Simulation summary

Within r2SCAN, from the optical spectrum, Sn4La3 (No. 63) is found to have a plasma energy of the free electrons of 2.31 eV.

Zn2NI (No. 62) was studied in G0W0 from r2SCAN (with r2SCAN's spin-orbit coupling added), where its calculated least direct gap by G0W0 with spin-orbit coupling equals 3.26 eV and its calculated excess of the least direct gap over the band gap by G0W0 with spin-orbit coupling equals 0.07 eV.

ilmenite-type MnSnO3 (R-3) (temperature: 300) was studied in DFT-HSE06, where its share of the heat-carrying phonons' scattering that is by four-phonon collisions at 300 K by the Boltzmann equation in HSE06 equals 8.0 % and its free path beyond which half of the heat is carried at 300 K by the Boltzmann equation in HSE06 equals 56.4 nm.

Within DFT-r2SCAN, La2Ba2O5 (No. 55) is found to have a bulk modulus of 70 GPa.

As measured, NiLa2O4 (Cmce) has an ordered moment of 1.7 μB (for Ni, roughly, by neutron diffraction). Within r2SCAN+U, LTO NiLa2O4 is found to have a largest atomic moment of 1.61 μB, a magnetisation of 0.00 T and a lead of parallel spins over the best other order of -120 meV per magnetic atom.

Zn2Ag10La (No. 12) was studied in DFT-r2SCAN, where its net magnetic moment equals 0.00 μB/atom.

Within DFT-r2SCAN, Pt2YGe (No. 62) is found to have a highest vibration at Γ, without the longitudinal shift of 242 cm⁻¹, a lowest optical vibration of 48 cm⁻¹ and a frequency of Y in step with its own copies of 144.5 cm⁻¹.

Within r2SCAN+rVV10, Au2La3N (No. 63) is found to have a volume of 25.7 Å³/atom.

Within r2SCAN+rVV10, InZnAsTe (No. 160) is found to have a lattice thermal conductivity along a at 300 K by the Boltzmann equation in r2SCAN of 13.20 W/(m K), a lattice thermal conductivity along b at 300 K by the Boltzmann equation in r2SCAN of 13.20 W/(m K), a lattice thermal conductivity along c at 300 K by the Boltzmann equation in r2SCAN of 10.54 W/(m K), a free path beyond which half of the heat is carried at 300 K by the Boltzmann equation in r2SCAN of 195.8 nm, a mean lattice thermal conductivity with one isotope of each element at 300 K by the Boltzmann equation in r2SCAN of 12.50 W/(m K) and a share of the heat-carrying phonons' scattering that is by four-phonon collisions at 300 K by the Boltzmann equation in r2SCAN of 15.1 %.

lithiated spinel TiLiO2 was studied in DFT-r2SCAN, where its mean absorption of a small sphere in water from 700 to 1350 nm equals 22.93 μm² per μm³ and its mean absorption of a small sphere in water from 400 to 700 nm equals 15.5 μm² per μm³.

Within r2SCAN, with independent particles, ullmannite-type PdSbS is found to have a film's extinction coefficient k at 248 nm of 1.96 and a film's refractive index n at 248 nm of 1.73.

Within DFT-r2SCAN, AgZr5Sb3 (No. 193) is found to have a volume of 21.4 Å³/atom.

the Ag2TeSe2 (10-1) surface (No. 12) was studied in r2SCAN+rVV10 (remark: perhaps lowered by a distortion), where its surface energy equals 0.50 J/m2.

The (032) surface of Hg5Pb (Pmmn) was studied in r2SCAN+rVV10, where its surface energy equals 0.47 J/m2.

Mg2AlAsN4 (Pmn21) was studied in DFT-r2SCAN, where its lattice thermal conductivity in its best direction at 300 K by the Boltzmann equation in r2SCAN equals 76.98 W/(m K).

Within TASK, ilmenite-type SnZnO3 is found to have a calculated excess of the least direct gap over the band gap in TASK of 0.06 eV.

Within r2SCAN+rVV10, ZrTeS (No. 156) is found to have a density of 5.15 g/cm³, an energy above competing phases of 7 meV/atom and a cohesive energy of 5.27 eV/atom.

Experiment gives MnSi (P213) a volume of 11.82 Å³/atom (diffraction). B20 MnSi (P213) was studied in r2SCAN+rVV10, where its volume equals 11.8 Å³/atom.

AlCuSiO4 (No. 161) was studied in r2SCAN, of the electrons alone, at long wavelengths, where its birefringence equals 0.041 and its refractive index equals 1.545.

Within r2SCAN+DMFT at 600 K with a fixed double counting, Mn6ZrSi6 (No. 191) (double counting: fixed, kelvin: 600) is found to have a magnetic ions' share of the states at the poorer edge of the gap by DMFT, taken as 0 if there is no gap or a wide band sets it of 0.00 %.

Al2Zn3S6 (No. 8) was studied in DFT-r2SCAN, where its shear modulus equals 30 GPa and its Young's modulus equals 77 GPa.

Within r2SCAN+rVV10, Fe5B2 (C2/c) is found to have a bulk modulus of 203 GPa.

Within r2SCAN+rVV10, CuTaS3 (Pnma) is found to have a lattice thermal conductivity in its best direction at 300 K by the Boltzmann equation in r2SCAN of 16.90 W/(m K).

GaCuAg2O4 (No. 10) was studied in r2SCAN+U, where its net magnetic moment equals 0.00 μB/atom.

In4LaCa3 (No. 166) was studied in DFT-r2SCAN, where its density equals 5.13 g/cm³, its energy above competing phases equals 5 meV/atom, its cohesive energy equals 3.07 eV/atom and its states at Fermi level equals 0.54 per eV per atom.

Within DFT-r2SCAN, CdNb2C (No. 194) is found to have a bulk modulus of 158 GPa.

the HgLiI3 (190) surface (No. 36) was studied in r2SCAN+rVV10 (remark: perhaps lowered by a distortion), where its surface energy equals 0.18 J/m2.

Within r2SCAN+rVV10, the Bi2Ca3O (150) surface (No. 63) is found to have a work function of 3.80 eV.

Within DFT-r2SCAN, the CoFe4Si (102) surface (No. 123) is found to have a work function of 4.41 eV.

Within DFT-r2SCAN, NbScO4 (No. 65) is found to have a net magnetic moment of 0.00 μB/atom.

Within HSE06, with r2SCAN's spin-orbit correction, hexagonal GaTe is found to have a calculated band gap in the photodiode of 0.80 eV.

Er4NaGe4 (No. 62) was studied in DFT-r2SCAN (remark: 4f moments left out), where its net magnetic moment equals 0.00 μB/atom.